crystal	space group	system	theory	mean atomic volume [Å³/atom]	observed
In6IrTeSe	P-62c	-	r2SCAN meta-GGA	25.2	-
HgSb2	P-3m1	-	PET-OMat-S (machine-learned potential)	31.6	-
tetragonal Ge1 O4 Ti1	I-4	ε_biax = +1.5% in the (001) plane	HSE06 hybrid DFT	21.9	-
cubic B1 Lu1 Pd3	Pm-3m	-	MACE-MPA-0 (machine-learned potential)	15.6	volume 13.68 Å³/atom (diffraction)